| Formula | Symmetry | System | Method | Calculated energy band gap [eV] | measured |
|---|---|---|---|---|---|
| RuAl2 | I4/mmm | (100) surface, 7.9 Å film | HSE | 0.00 | bulk RuAl2 (Fddd): band gap 0.3 eV (polycrystal, 95% dense, Arrhenius fit of resistivity above 500 K) |